First-principles data

We ran r²SCAN on Cu and found that its cell volume per atom is 11 Å^3/atom. In experiments on it, the volume is 11.79 Å³/atom (293 K, diffraction).
When Ag2 Cl6 Na1 Sc1 (R3̄) (uniaxial strain ∥ [11̄00]: +2%, transverse dimensions constant) is calculated with HSE06, the σ (uniaxial, tension positive) is 0.809 GPa.
When Al2 As1 B2 N2 Sb1 (Cm) (constrained to the Ga₂B₂N₂SbAs lattice) is calculated with vdW-DF-cx, the computed band gap Eg is 0.0 eV.
When D019 Fe₃Sn (P6₃/mmc) is calculated with PET-OMat-S (machine-learned potential) (remark: without LO-TO splitting), the highest-frequency Γ mode without LO–TO splitting is 268 cm^-1.
When Cu1 Sb1 (P6₃/mmc) is calculated with r²SCAN, the ΔHf is 0.0 eV/atom.
We ran r2SCAN+rVV10+SOC on S2 Se1 Te1 Ti2 (P3m1) and found that its ΔHf is -1.3 eV/atom.
We ran HSEsol on Ag2 Cd1 Ge1 Se4 (I4̄) and found that its computed direct band gap is 1.028 eV.
When zinc blende HgSe (F4̄3m) (biaxially strained by -2% in the (110) plane) is calculated with r²SCAN, the ρ is 8.006 g/cc, the avg. NN distance rNN is 2.662 Å, the d_min(Se–first shell) is 2.662 Å, the longest Se–X distance (X = first-shell neighbor) is 2.663 Å and the strain perpendicular to the (110) plane is 2.141 %. In experiments on unstrained HgSe (sphalerite, F-43m), the density is 8.239 g/cm³ (298 K, X-ray density).
We ran r²SCAN on Br1 Cd1 H1 (P1) and found that its mean high-frequency relative permittivity is 3.409 and its long-wavelength refractive index n∞ averaged over polarisation directions is 1.846.
We ran PBEsol+D3(BJ) on Au2 Cd1 S4 Sn1 (I4̄2m) and found that its ΔHf is -0.3 eV/atom.
When Cu4 Pt1 Ti1 (F4̄3m) ([110], [001] shear strain component = +4.5%) is calculated with r²SCAN, the avg. NN distance rNN is 2.478 Å, the d_min(Pt–first shell) is 2.746 Å and the longest Pt–X distance (X = first-shell neighbor) is 3.013 Å.
When Ga3 Ni2 Sr1 (P6/mmm) is calculated with MS0, the D(E) averaged from about 0.2 eV below to about 0.2 eV above EF is 0.715 states/eV per atom.
When Cs1 Li1 Se1 (P6̄m2) is calculated with PBEsol, the computed direct band gap is 2.140 eV.
We ran r2SCAN+D3(BJ) on B2 S3 (Cmc2₁) (uniaxial strain ∥ [100]: +1%, transverse dimensions constant) (remark: without LO-TO splitting) and found that its highest-frequency Γ mode without LO–TO splitting is 719 cm^-1.
We ran MACE-MPA-0+D3(BJ) (machine-learned potential) on Ba1 Bi2 O4 (C2/m) (P = 3 GPa) and found that its cell volume per atom is 18 Å^3/atom.
When SrRh2B2N (I4/mmm) is calculated with PBEsol, the bulk modulus K is 192 GPa.
When Al3 In1 N5 Sc1 (R3m) (-2.4% [0001] uniaxial strain) is calculated with r²SCAN, the elastic strain energy is 7.494 meV per atom and the σ (uniaxial, tension positive) is -8.116 GPa.
When Hf1 Ru3 Ta2 (P4/mmm) is calculated with r²SCAN, the ρ is 14.53 g/cc, the avg. NN distance rNN is 2.744 Å, the cell length a is 3.200 Å, the c-axis length is 9.416 Å and the average of the 8 shortest interatomic distances from the Ta site is 2.736 Å.
When Al3 As4 Ga1 In2 Sb2 (Cm) is calculated with r²SCAN, the average distance between Ga and its 4 nearest neighbours is 2.563 Å and the average distance between Al and its 4 nearest neighbours is 2.548 Å.
When CaNi2P4 (I4/mmm) is calculated with SevenNet-0 (machine-learned potential), the bulk modulus K is 108 GPa.
When Al1 Au2 Ta1 (P6₃/mmc) is calculated with r2SCAN+SOC, the D(E) averaged from about 0.2 eV below to about 0.2 eV above EF is 0.501 states/eV per atom.
We ran PET-OMat-S (machine-learned potential) on V3Ir5 (Amm2) (remark: without LO-TO splitting) and found that its highest-frequency Γ mode without LO–TO splitting is 265 cm^-1.
We ran r2SCAN+D3(BJ) on Al2 N1 P1 (R3m) ((0001) plane strained biaxially by -3.6%, remaining dimensions unchanged) and found that its elastic strain energy is 36.48 meV per atom and its ⟨σ∥⟩ (tension positive) is -11.22 GPa.
When Rh1 Ta1 Zn2 (P4mm) is calculated with r2SCAN+SOC, the D(E) averaged from about 0.2 eV below to about 0.2 eV above EF is 0.305 states/eV per atom and the average Fermi velocity is 3.036 10⁵ m/s.
We ran HSE06 on PtCoO₂ delafossite (biaxially strained by +1.2% in the (0001) plane) and found that its minimum optical phonon frequency ω_min at the Γ point (imaginary modes negative) is 169.2 cm^-1.
When Al4 As1 P2 Sb1 (R3m) is calculated with PET-OMat-S (machine-learned potential) (remark: without LO-TO splitting), the highest-frequency Γ mode without LO–TO splitting is 423 cm^-1.
When Al4 Nb5 Ti1 W2 (I4mm) is calculated with r²SCAN, the ρ is 8.219 g/cc, the avg. NN distance rNN is 2.788 Å, the cell length a is 4.743 Å, the c-axis length is 17.75 Å, the average distance between Ti and its 8 nearest neighbours is 2.794 Å and the average distance between Nb and its 8 nearest neighbours is 2.795 Å.
We ran HSE06 on Hf1 Na2 Rb2 S4 (C222) and found that its ΔHf is -1.4 eV/atom.
When Se2 Ti1 (P4₂/mnm) is calculated with GFN1-xTB (tight binding) (remark: doubtful: it relaxed to a cell whose proportions differ from the given one's by over 8%), the D(E) averaged from about 0.2 eV below to about 0.2 eV above EF is 1.513 states/eV per atom.
When half-Heusler ZrRuTe is calculated with SCAN, the directionally averaged hole effective mass (harmonic mean) is 0.694 m_e.
When Au1 Cl1 Cs3 I2 Rb1 (Pm) is calculated with r2SCAN+D4, the cell volume per atom is 49 Å^3/atom.
We ran PBEsol on Ag1 Mo1 Zr2 (P4/mmm) (remark: without LO-TO splitting) and found that its highest-frequency Γ mode without LO–TO splitting is 218 cm^-1.